Within PBEsol, Ni2Pt in P-3m1 is found to have a crystal density of 14.09 g/cm3, a mean nearest-neighbour distance of 2.486 angstrom, a length of lattice vector a of 2.626 angstrom, a cell length c of 6.168 angstrom and a ⟨d⟩ from the Pt site to its 12 NNs of 2.625 angstrom. zinc-blende cobalt mononitride (+1% biaxial strain in the (110) plane) was studied in PBEsol+DMFT, where its largest persistent d-electron local moment in the paramagnet equals 0.295 Bohr magnetons, its maximum instantaneous local moment of a d shell equals 1.651 Bohr magnetons and its quasi-particle mass in units of the bare band mass equals 1.470. Within PBEsol, Ni12Pt3Fe in P4/mmm (at 6 GPa) is found to have a magnetic moment per atom of 0.71 μ_B/atom. Within SevenNet-l3i5 (machine-learned potential), Pb2ZrSnO6 in Pm (-0.75% biaxial strain in the (001) plane) is found to have an E(ε) − E(0) of 1.029 meV atom⁻¹ and an avg. in-plane stress (+ = tension) of -1.463 GPa. chalcopyrite CuAlSe2 in I-42d (-0.5% uniaxial strain along [001]) was studied in r2SCAN, where its effective mass of electrons equals 0.15 m₀. Cu2ZnSiS3Te in Cc was studied in PET-OMat-S (machine-learned potential), where its atomic volume equals 20.4 A^3/atom. WCr4C4N in R-3m was studied in PBEsol+DMFT, where its largest persistent d-electron local moment in the paramagnet equals 1.962 Bohr magnetons and its maximum instantaneous local moment of a d shell equals 2.595 Bohr magnetons. calcium zirconate (CaZrO3) in R-3c was studied in LDA, where its calculated lowest direct band-gap energy E_dir equals 3.831 eV. Sn4Zn2Ba3 in C2/m (+2% biaxial strain in the (001) plane, other dimensions held) was studied in SevenNet-l3i5 (machine-learned potential), where its E(ε) − E(0) equals 5.987 meV atom⁻¹ and its avg. in-plane stress (+ = tension) equals 1.379 GPa. Cu2BaP2 in P4/nmm (+3% biaxial strain in the (001) plane, other dimensions held) was studied in r2SCAN, where its mean nearest-neighbour distance equals 2.644 angstrom, its shortest Cu–X distance (X in the first shell) equals 2.435 angstrom and its maximum distance from Cu to its first-shell neighbors equals 2.718 angstrom. In2Ga3Al2As7 in R3m (on the lattice of In2Ga3Al2P7) was studied in HSE06, where its mean nearest-neighbour distance equals 2.391 angstrom and its ⟨d⟩ from the As site to its 4 NNs equals 2.422 angstrom. Within MACE-MPA-0 (machine-learned potential), TaOsAgO6 in P312 is found to have a lowest ω_opt(Γ) (< 0 if imaginary) of 29.92 cm-1. Within r2SCAN, scandium disilicide (ScSi2) in Cmcm is found to have an atomic volume of 16.9 A^3/atom. As measured, ScSi2 (P6/mmm) has a volume of 15.02 Å³/atom (diffraction). ErTeBr in Pmmn (on the lattice of ErSeBr) was studied in rVV10, where its electronic DOS in a window of about ±0.2 eV centered on the Fermi energy equals 1.954 states/eV per atom, its spin polarization near the Fermi level equals -91.11 % and its largest atomic spin magnetic moment equals 2.682 Bohr magnetons. Within LDA, Pb2CdS3 in I4/mmm (+1.5% biaxial strain in the (110) plane) is found to have an atomic volume of 23.7 A^3/atom. Within PET-MAD-S 1.6 (machine-learned potential), InScS2 in R-3m is found to have a lowest ω_opt(Γ) (< 0 if imaginary) of 30.78 cm-1. C7H8S in P21 (at 2 GPa) was studied in r²SCAN+D3(BJ), where its hole eff. mass (directional harmonic avg.) equals 6.897 m₀. Within HSE06, Pb4Po3Te in Pm-3m is found to have a calculated lowest direct band-gap energy E_dir of 0.666 eV, a Voigt–Reuss–Hill shear modulus of 24.97 GPa, an isotropic Young's modulus in the Voigt–Reuss–Hill (VRH) scheme of 62.06 GPa, a C11 of 110.6 GPa, a C12 of 4.97 GPa and a C44 of 14.32 GPa. Ni2PtCo5 in I4/mmm was studied in PET-OMat-S (machine-learned potential), where its atomic volume equals 11.5 A^3/atom. Sn3Ge2Si3 in P3m1 was studied in HSE06 (remark: doubtful: it includes the strain energy of another functional's geometry), where its ΔH_f equals 0.19 eV per atom. Within AM05, Ni9Co2Fe in P4/mmm (at 4 GPa) is found to have a magnetic moment per atom of 0.95 μ_B/atom. Within PET-MAD-S 1.6 (machine-learned potential), Ag2MgGeSe2Te2 in P1 (remark: without LO-TO splitting) is found to have a highest phonon wavenumber at q = 0 (without LO–TO splitting) of 339 cm-1. Cd6Cs3Rb3AsP5 in P31m (-2.25% uniaxial strain along [1-100]) was studied in HSE06, where its calculated lowest direct band-gap energy E_dir equals 0.777 eV, its E(ε) − E(0) equals 4.174 meV atom⁻¹ and its applied uniaxial stress (σ > 0 for tension) equals -1.681 GPa. Cd2Na2PSb in R3m was studied in PBEsol, where its lowest ω_opt(Γ) (< 0 if imaginary) equals 56.32 cm-1.